ZrTiSe$_{4}$ (No. 115), pressurized to 3 GPa / PET-MAD-S 1.6 (machine-learned potential) / average volume per atom: 22.4 Å³/atom [measured: ZrTiSe4 (P2/m) at ambient pressure: volume 23.13 Å³/atom (diffraction)]